| Crystal | Space group | Case | measured | Functional | Remark | Result |
|---|---|---|---|---|---|---|
| AlCu$_{2}$Sn$_{3}$ | #42 | uniaxial [010] strain of -3.6% | - | HSE06 | - | E(ε) − E(0) 6.800 meV/atom |
| As$_{2}$CuO$_{2}$Y$_{2}$Zn | #115 | - | - | PBEsol+U | - | D(E) averaged from about 0.2 eV below to about 0.2 eV above E$_{F}$ 0.188 states/eV per atom |
| HgNScZr$_{2}$ | #123 | - | - | r2SCAN | - | lowest Γ-point phonon frequency excluding acoustic modes (imaginary reported as negative) 102.8 cm^-1 |
| AsBaBrMg | #129 | -2% isotropic strain within the (110) plane | - | PBEsol | doubtful | orientationally averaged electronic relative permittivity ε$_{r}$,∞ 7.396; mean long-wavelength refractive index 2.720 |
| Tl2Ga2Se3Te | R3m | +2.4% biaxial strain in the (0001) plane | - | PBE0+SOC | - | calculated band gap E$_{g}$ 0.64 eV |
| CoNi$_{3}$Pd$_{2}$ | #156 | with the lattice vectors of CoNi$_{3}$Cu$_{2}$ | - | MACE-MPA-0 (machine-learned potential) | without LO-TO splitting | highest phonon wavenumber at q = 0 (without LO–TO splitting) 329 cm^-1 |
| NaPRb$_{2}$ | #194 | - | - | r2SCAN | - | lowest Γ-point phonon frequency excluding acoustic modes (imaginary reported as negative) 51.44 cm^-1 |
| wolframite-type magnesium tungsten oxide | - | +2% isotropic strain within the (001) plane | unstrained MgWO4 (P2/c): volume 11.00 Å³/atom (diffraction) | SCAN+rVV10 | - | average volume per atom 11.1 Å³ per atom |